When scheelite-type WSrO4 is calculated with r²SCAN+rVV10, the theoretical E_gap is 4.7 eV.

When antifluorite Na2S (Fm-3m) is calculated with GW (G₀W₀@PBE), the theoretical E_gap is 4.2 eV.

When InAlP2 (P3m1) is calculated with GLLB-SC, the theoretical E_gap is 2.5 eV. In the lab, In0.5Al0.5P (zincblende random alloy, F-43m) shows a smallest direct gap of 2.6 eV (film, low-temperature optical absorption).

When zinc-blende CdTe (F-43m) is calculated with PBE0, the theoretical E_gap is 2.1 eV. Experiment gives CdTe (F-43m) a band gap of 1.44 eV (cubic, direct).